{"compound": "K3CrO8", "space_group": "I-42m", "method": "RS-DDH", "highest spin moment of any atom [μ_B]": 1.472}
{"compound": "CuF2", "space_group": "Cmce", "system": "on the lattice of AuF2", "method": "HSE06+D3(BJ)", "highest spin moment of any atom [μ_B]": 0.853, "experimental value": "unstrained CuF2 (monoclinic distorted rutile, P21/c): ordered moment = 0.75 μB (for Cu, neutron powder diffraction)"}